First-principles data

GeSiO4 [Cmmm], +1% uniaxial strain along [010]
functional: optB88-vdW
V/N: 9.0 Å3/atom

LiAg [P3m1]
functional: WC
V/N: 16.9 Å3/atom
lab value: LiAg (Pm-3m): volume = 15.90 Å³/atom (diffraction)

Nb (niobium metal) [Im-3m]
functional: LDA
V/N: 17.1 Å3/atom
lab value: volume = 18.07 Å³/atom (diffraction)

CaTiN2 [P-6m2]
functional: SevenNet-l3i5 (machine-learned potential)
V/N: 13.9 Å3/atom
lab value: CaTiN2 (Pmmn): volume = 13.41 Å³/atom (293 K, diffraction)

ordered Sn0.5Si1.5GeC [Cmm2]
functional: PBEsol
V/N: 16.2 Å3/atom

IrMoO5 [Amm2], +1.5% biaxial strain parallel to (001)
functional: MACE-MPA-0 (machine-learned potential)
V/N: 13.9 Å3/atom

Ba4Bi3 [I-43d], -1.5% biaxial strain parallel to (111)
functional: PBEsol
V/N: 40.5 Å3/atom
lab value: unstrained Ba4Bi3 (I-43d): volume = 41.94 Å³/atom (diffraction)

Hf2ZrSiO8 [Pmm2]
functional: PBE
V/N: 10.9 Å3/atom

Sn2MgO3 [Cmme]
functional: rev-vdW-DF2
V/N: 18.1 Å3/atom

TaVO5 [I4mm]
functional: PBE
V/N: 17.1 Å3/atom
lab value: TaVO5 (Pnma): volume = 16.19 Å³/atom (diffraction)

SnGe13 [Cm], -3% biaxial strain parallel to (010)
functional: GFN1-xTB (tight binding)
V/N: 24.1 Å3/atom

GeBiSbTe4 [R3m], +0.8% biaxial strain parallel to (0001)
functional: rVV10
V/N: 32.9 Å3/atom

LaBiAl2O6 [R32]
functional: WC
V/N: 10.9 Å3/atom

LiO3Cl [Pnma]
functional: MACE-MPA-0 (machine-learned potential)
V/N: 12.9 Å3/atom

Ir2GeSi2 [I4/mmm]
functional: PET-OMat-S (machine-learned potential)
V/N: 16.3 Å3/atom

ordered PbHf0.5Ti0.5O3 [Imm2]
functional: PBEsol
V/N: 13.1 Å3/atom